* orthorhombic MgSbAs (space group Pna2<sub>1</sub>, no. 33): PET-OMat-S (machine-learned potential) formation energy -0.19 eV per atom
* tetragonal ordered Mg<sub>0.5</sub>Zn<sub>0.5</sub>O (space group P-4m2, no. 115), biaxially strained by -4.5% in the (001) plane, cell otherwise fixed: DFT-PBEsol energy relative to the unstrained cell 49.10 meV/atom, mean in-plane stress, positive in tension -15.29 GPa
* Zr3SeTe5 (space group P3m1), -0.8% biaxial strain in the (0001) plane: HSE06+D3(BJ) density of states within about 0.2 eV of the Fermi level 0.204 states/eV per atom, energy relative to the unstrained cell 1.327 meV/atom, mean in-plane stress, positive in tension -0.813 GPa
* rhombohedral KIrSe<sub>2</sub> (space group R3m, no. 160): BLYP formation energy -0.65 eV per atom
* rhombohedral HgSiF<sub>6</sub> (space group R-3, no. 148): AM05 hole mass (harmonic mean over directions) 2.422 m_e
* monoclinic AgMgBi (space group C2/m, no. 12): DFT-PBEsol lowest optical phonon at the zone centre (negative if imaginary) 33.49 cm⁻¹
* hexagonal ScInSe<sub>2</sub> (space group P6<sub>3</sub>/mmc, no. 194), biaxially strained by -2% in the (0001) plane: optB88-vdW calculated band gap 0.22 eV
* hexagonal ordered Mg<sub>0.75</sub>Hg<sub>0.25</sub>O (space group P-6m2, no. 187): DFT (LDA) formation energy -2.20 eV per atom
* monoclinic Ag<sub>2</sub>CdSiSe<sub>2</sub>Te<sub>2</sub> (space group C2, no. 5): DFT-PBEsol hole mass (harmonic mean over directions) 0.328 m_e, shear modulus (Hill average) 14.92 GPa, Young's modulus (Hill average) 40.61 GPa, Poisson's ratio (Hill average) 0.361, longitudinal speed of sound in a polycrystal 3.441 km/s
* tetragonal Al<sub>2</sub>SSe<sub>2</sub> (space group I4<sub>1</sub>md, no. 109): DFT-PBEsol formation energy -0.86 eV per atom
* monoclinic Zn<sub>2</sub>Sb<sub>2</sub>O<sub>7</sub> (space group C2/c, no. 15): DFT (LDA) hole mass (harmonic mean over directions) 2.757 m_e
* tetragonal Ag<sub>2</sub>CdSe<sub>4</sub> (space group I4<sub>1</sub>/a, no. 88), at 2 GPa: DFT (LDA) (remark: doubtful: the cell's symmetry or starting geometry may have kept it from a lower structure) density of states within about 0.4 eV of the Fermi level 0.391 states/eV per atom
* HgSb2S2Cl2 (space group C2/m): DD-r2SCANH calculated smallest direct gap 2.120 eV
* orthorhombic ordered Sc<sub>0.25</sub>Al<sub>0.75</sub>N (space group Amm2, no. 38), -2.4% strain along the [010] axis, no transverse cell relaxation: SOGGA energy relative to the unstrained cell 6.990 meV/atom, uniaxial stress, positive in tension -8.142 GPa
* rhombohedral ordered In<sub>0.75</sub>Ga<sub>0.25</sub>As<sub>0.25</sub>Sb<sub>0.75</sub> (space group R3m, no. 160): PET-OMat-S (machine-learned potential) (remark: without LO-TO splitting) highest zone-center phonon 196 cm⁻¹
* Zn2SeTe (space group I-42d): PET-OMat-S+D3(BJ) (machine-learned potential) formation energy -0.51 eV per atom
* triclinic BaCu<sub>2</sub>GeS<sub>3</sub>Se (space group P1, no. 1), biaxially strained by -2% in the (100) plane: DFT-r2SCAN volume 22.5 Å³ per atom
* Zr2TaSiC4 (space group P3m1), -1.5% biaxial strain in the (11-20) plane: DFT-r2SCAN (remark: without LO-TO splitting) highest zone-center phonon 761 cm⁻¹
* ZrNbP (space group I4/mmm): PBEsol+DMFT largest lasting moment of a d shell in the paramagnet 0.000 μB, largest instantaneous moment of a d shell 1.685 μB, mass enhancement of the quasiparticles 1.034
* rhombohedral KAg<sub>2</sub>AsCl<sub>6</sub> (space group R-3, no. 148): PET-MAD-S 1.6 (machine-learned potential) bulk modulus 17 GPa
* rhombohedral MgRh<sub>5</sub> (space group R32, no. 155), biaxially strained by +1.2% in the (0001) plane: DFT-PBEsol lowest optical phonon at the zone centre (negative if imaginary) 102.2 cm⁻¹
* cubic LiLaPtSn (space group F-43m, no. 216), cell parameters taken from LiScPtSn: DFT-HSE06 calculated smallest direct gap 1.782 eV
* monoclinic ordered MoS<sub>0.5</sub>Se<sub>1.5</sub> (space group C2/m, no. 12): BEEF-vdW (remark: doubtful: it includes the strain energy of another functional's geometry) formation energy -0.45 eV per atom
* Pd2RhAl3 (space group P-3m1): DFT-HSE06 calculated band gap 0.00 eV
* SbH (space group Aem2): HSEsol calculated band gap 0.00 eV
* monoclinic Sc<sub>2</sub>PS (space group C2/m, no. 12): TPSS calculated band gap 0.00 eV
* CaPd2PSi (space group I4mm): MACE-MPA-0 (machine-learned potential) shear modulus (Hill average) 38.39 GPa, Young's modulus (Hill average) 102.0 GPa, elastic constant C11 149.6 GPa, elastic constant C12 50.89 GPa, elastic constant C13 85.02 GPa, elastic constant C33 159.3 GPa
* tetragonal CaZn (space group P4/mmm, no. 123), cell parameters taken from EuZn: DFT-PBEsol density of states within about 0.4 eV of the Fermi level 0.680 states/eV per atom, highest zone-centre vibration of the computed cell 174.1 cm⁻¹
* hexagonal VFeSb (space group P6<sub>3</sub>/mmc, no. 194), +1.5% uniaxial strain parallel to [1-100]: SevenNet-0 (machine-learned potential) (remark: doubtful: the cells may differ in a second way, such as a distortion that only some of them made, so their differences needn't come from the stated change) volume 14.6 Å³ per atom
* rhombohedral SrNiSi<sub>2</sub> (space group R-3m, no. 166): DFT-HSE06 lowest optical phonon at the zone centre (negative if imaginary) 124.1 cm⁻¹
* chalcopyrite CuGaS<sub>2</sub> (space group I-42d, no. 122): HSEsol volume 18.3 Å³ per atom; vs lab value: volume = 18.72 Å³/atom (diffraction)
* HfO2 (space group C2/m): mBJ calculated smallest direct gap 6.629 eV; vs lab value: HfO2 (monoclinic, P21/c): smallest direct gap = 5.61 eV (powder, 300 K, diffuse reflectance)